Simulation summary

compound	symmetry	case	theory	remark	computed VBM–CBM gap [eV]	experiment
AlIn<sub>4</sub>P<sub>4</sub>Sb	R3m	-	B1WC	-	0.93	-
NbTaK<sub>2</sub>O<sub>6</sub>	Imm2	-1% biaxial strain in the (010) plane	DFT-r2SCAN	doubtful: the cell's symmetry or starting geometry may have kept it from a lower structure	2.25	unstrained KTa0.5Nb0.5O3 (alloy): band gap = 3.6 eV
LaInOSe2	Aem2	-	DSH	-	2.15	-
YbNi4Cd	F-43m	-3% biaxial strain in the (111) plane	HISS	-	0.00	-
GaIn<sub>3</sub>P<sub>2</sub>As<sub>2</sub>	Amm2	-	RS-DDH	-	0.61	-
AlBN2	P-4m2	-	LAK	-	3.62	-
Ba2Pd2SiGe5	Amm2	+1.2% shear strain between [010] and [100]	DFT-HSE06	-	0.00	-
Na<sub>2</sub>AsPS<sub>4</sub>	P1	+2% uniaxial strain along [001]	DFT-HSE06	-	2.39	-
Pd<sub>2</sub>ZnSi<sub>2</sub>	C2/m	-	DFT-PBEsol	-	0.00	-
ilmenite-type ZnGeO<sub>3</sub>	-	-	HSE03	-	4.18	-
Ba2Zn2Al	C2/m	-	SOGGA	-	0.00	-
Ta5Co	Cmmm	-	DFT-PBEsol	-	0.00	-
Cd<sub>3</sub>PBrI<sub>2</sub>	Pm	+1.5% uniaxial strain along [010]	DSH	-	2.90	-
GaTlCs<sub>2</sub>Se<sub>6</sub>	Cm	-	DFT (LDA)	-	0.00	-
MoTa<sub>2</sub>CN<sub>2</sub>	Ama2	-	DFT-HSE06	-	0.00	-
InGa3N3Sb	P3m1	-	DFT-r2SCAN	-	0.00	-
PtRuCuAl₃	Pmm2, No. 25	-	DFT-HSE06	-	0.00	-
barium platinate (BaPtO₃)	C2/m	-	DFT-PBEsol	-	1.79	-
TiNb	Cmmm	on the lattice of NbAl	HSE12	-	0.00	-
alpha-cristobalite GeO<sub>2</sub>	-	-	TASK	-	5.31	GeO2 (rutile, P42/mnm): band gap = 4.68 eV (10 K, optical absorption)
NiRh2	Immm	on the lattice of IrRh2	HSE12s	-	0.00	-
PdTiBa<sub>2</sub>O<sub>6</sub>	Fm-3m	on the lattice of Ba2ZrPdO6	DFT-HSE06	-	1.71	-
GaCu<sub>2</sub>ScO<sub>4</sub>	P-3m1	-	DFT-r2SCAN	-	1.37	-
RuCeBa<sub>2</sub>O<sub>6</sub>	Fm-3m	-	DFT-PBEsol	-	0.00	-
Ga<sub>2</sub>AlInP<sub>4</sub>	Amm2	on the lattice of InAlGa2As4	DD-r2SCANH	-	1.72	-
SnHg<sub>2</sub>GeP<sub>4</sub>	I-4	-	SCAN0	-	1.43	-
Si<sub>3</sub>Ge<sub>5</sub>	Amm2	-	DFT-HSE06	-	0.82	-
ScCsS<sub>2</sub>	P6<sub>3</sub>/mmc	-3% uniaxial strain along [1-100]	DFT-HSE06	-	2.47	-
CuBC<sub>4</sub>N<sub>4</sub>	P-43m	-2.4% biaxial strain in the (001) plane	DFT (LDA)	-	3.31	-
Ga<sub>2</sub>NAs	R3m	at 12 GPa	HISS	-	0.00	-
RuO2	P42/mnm	-1.5% biaxial strain in the (110) plane	MS1	-	0.00	unstrained RuO2 (P42/mnm): band gap = 0 eV (a metal, no gap)
NiMnBaAs<sub>2</sub>	F222	-	PBEsol+DMFT	-	0.00	-